[PET-OMat-S (machine-learned potential)] gamma-TiAl (P4/mmm): C44 = 115.2 GPa, ν_VRH = 0.263, longitudinal sound speed in the polycrystalline material = 7.103 km s⁻¹, transverse acoustic velocity vT in polycrystalline form = 4.030 km s⁻¹, Debye temperature from elastic constants = 526.9 K [observed: TiAl (γ, P4/mmm): Poisson's ratio = 0.238]
[PET-MAD-S 1.6 (machine-learned potential)] Cd2Ga3Al3 (P-4m2): C44 = 8.95 GPa, ν_VRH = 0.410, longitudinal sound speed in the polycrystalline material = 3.785 km s⁻¹, transverse acoustic velocity vT in polycrystalline form = 1.476 km s⁻¹, Debye temperature from elastic constants = 189.6 K
[SevenNet-l3i5 (machine-learned potential)] YGa2AlO6 (R3): C44 = 63.65 GPa, ν_VRH = 0.320, longitudinal sound speed in the polycrystalline material = 6.848 km s⁻¹, transverse acoustic velocity vT in polycrystalline form = 3.523 km s⁻¹, Debye temperature from elastic constants = 530.7 K
[PET-OMat-S (machine-learned potential)] CrTi3HfN5 (I4mm): C44 = 102.6 GPa, ν_VRH = 0.268, longitudinal sound speed in the polycrystalline material = 7.679 km s⁻¹, transverse acoustic velocity vT in polycrystalline form = 4.326 km s⁻¹, Debye temperature from elastic constants = 665.1 K
[PBE] Ru (Fm-3m): C44 = 241.8 GPa, ν_VRH = 0.258, longitudinal sound speed in the polycrystalline material = 6.769 km s⁻¹, transverse acoustic velocity vT in polycrystalline form = 3.868 km s⁻¹, Debye temperature from elastic constants = 532.4 K [observed: Ru (A3, P63/mmc): Debye temperature = 580 K; Ru (P63/mmc): transverse speed of sound = 3.93 km/s (single crystal, 295 K); Ru (hcp, P63/mmc): Poisson's ratio = 0.25 (298 K, annealed), longitudinal speed of sound = 6534 m/s]
[MACE-MPA-0+D3(BJ) (machine-learned potential)] BaCaTi2O6 (P4mm): C44 = 29.69 GPa, ν_VRH = 0.315, longitudinal sound speed in the polycrystalline material = 6.312 km s⁻¹, transverse acoustic velocity vT in polycrystalline form = 3.283 km s⁻¹, Debye temperature from elastic constants = 472.5 K
[SevenNet-0 (machine-learned potential)] Hf2Zr5N7 (R-3m): C44 = 123.2 GPa
[PET-OMat-S (machine-learned potential)] CoPt2Ni9 (P4/mmm): C44 = 121.4 GPa
[LDA] Na3NbSe4 (I-43m): C44 = 2.11 GPa, ν_VRH = 0.407
[PET-OMAD-S (machine-learned potential)] YIn2N3 (P-3m1): C44 = 78.54 GPa, ν_VRH = 0.270, longitudinal sound speed in the polycrystalline material = 6.043 km s⁻¹, transverse acoustic velocity vT in polycrystalline form = 3.394 km s⁻¹, Debye temperature from elastic constants = 476.7 K
[GFN1-xTB (tight binding)] Ga3P2As (P3m1), on the lattice of In3P2As: C44 = 24.57 GPa, ν_VRH = 0.146, longitudinal sound speed in the polycrystalline material = 4.205 km s⁻¹, transverse acoustic velocity vT in polycrystalline form = 2.708 km s⁻¹, Debye temperature from elastic constants = 294.9 K
[PBE] fcc Pt: C44 = 71.19 GPa, ν_VRH = 0.389, longitudinal sound speed in the polycrystalline material = 3.987 km s⁻¹, transverse acoustic velocity vT in polycrystalline form = 1.701 km s⁻¹, Debye temperature from elastic constants = 229.0 K [observed: C44 = 76.5 GPa (single crystal, 300 K), Poisson's ratio = 0.38 (fcc), longitudinal speed of sound = 3.96 km/s (polycrystal, 293 K), transverse speed of sound = 1690 m/s (fcc), Debye temperature = 240 K (compiled low-temperature limit)]
[PBE] B1 LaS: C44 = 23.24 GPa, ν_VRH = 0.287, longitudinal sound speed in the polycrystalline material = 4.912 km s⁻¹, transverse acoustic velocity vT in polycrystalline form = 2.683 km s⁻¹, Debye temperature from elastic constants = 302.8 K [observed: Debye temperature = 276 K (calorimetric, low-temperature specific heat)]
[PBE] W (Im-3m): C44 = 144.9 GPa, ν_VRH = 0.290, longitudinal sound speed in the polycrystalline material = 5.176 km s⁻¹, transverse acoustic velocity vT in polycrystalline form = 2.816 km s⁻¹, Debye temperature from elastic constants = 370.2 K [observed: C44 = 151.4 GPa (bcc, single crystal, 298 K), Poisson's ratio = 0.28 (bcc), longitudinal speed of sound = 5410 m/s, transverse speed of sound = 2887 m/s (293 K, annealed), Debye temperature = 312 K (298 K)]
[AM05] rock salt TaC: C44 = 186.9 GPa, ν_VRH = 0.225, longitudinal sound speed in the polycrystalline material = 6.736 km s⁻¹, transverse acoustic velocity vT in polycrystalline form = 4.011 km s⁻¹, Debye temperature from elastic constants = 595.9 K [observed: C44 = 190 GPa (B1, single crystal, neutron data), Poisson's ratio = 0.24 (face centered cubic), Debye temperature = 616 K (NaCl type, calorimetric)]
[SevenNet-0 (machine-learned potential)] CaAuAs (P63/mmc): C44 = 12.07 GPa
[r2SCAN] TaRu3 (Pm-3m): C44 = 183.2 GPa, ν_VRH = 0.303, longitudinal sound speed in the polycrystalline material = 5.916 km s⁻¹, transverse acoustic velocity vT in polycrystalline form = 3.147 km s⁻¹, Debye temperature from elastic constants = 428.6 K
[PET-OMAD-S (machine-learned potential)] SrHfB4C4 (P4/m): C44 = 84.13 GPa, ν_VRH = 0.221, longitudinal sound speed in the polycrystalline material = 7.636 km s⁻¹, transverse acoustic velocity vT in polycrystalline form = 4.573 km s⁻¹, Debye temperature from elastic constants = 703.4 K
[MACE-MPA-0+D3(BJ) (machine-learned potential)] delafossite AgInO2: C44 = 13.91 GPa
[PBE] CuCoAl2 (Fm-3m): C44 = 109.5 GPa, direction-averaged ωp = 6.099 eV, direction-averaged ρλ = 8.017 10⁻¹⁶ Ω m², ν_VRH = 0.311, longitudinal sound speed in the polycrystalline material = 6.284 km s⁻¹, transverse acoustic velocity vT in polycrystalline form = 3.288 km s⁻¹
[SevenNet-l3i5 (machine-learned potential)] Ni9Sn2Sb (I4/mmm): C44 = 70.49 GPa, ν_VRH = 0.371, longitudinal sound speed in the polycrystalline material = 5.005 km s⁻¹, transverse acoustic velocity vT in polycrystalline form = 2.267 km s⁻¹, Debye temperature from elastic constants = 323.9 K
[PET-OMat-S (machine-learned potential)] Ti4ZnPbC2 (P-6m2): C44 = 56.83 GPa
[PBEsol] fluorite-type AuAl2, using the AuGa2 cell parameters: C44 = 50.17 GPa, direction-averaged ωp = 7.528 eV, direction-averaged ρλ = 10.43 10⁻¹⁶ Ω m², ν_VRH = 0.313, longitudinal sound speed in the polycrystalline material = 4.444 km s⁻¹, transverse acoustic velocity vT in polycrystalline form = 2.319 km s⁻¹
[PET-OMat-S+D3(BJ) (machine-learned potential)] SnSi7C8 (R3m): C44 = 141.8 GPa
[PET-MAD-S 1.6+D3(BJ) (machine-learned potential)] InGaS2 (R3m): C44 = 11.95 GPa
[LDA] PbGe3 (P-4m2), using the SnGe3 cell parameters: C44 = 45.96 GPa, ν_VRH = 0.265, longitudinal sound speed in the polycrystalline material = 4.030 km s⁻¹, transverse acoustic velocity vT in polycrystalline form = 2.279 km s⁻¹, Debye temperature from elastic constants = 259.7 K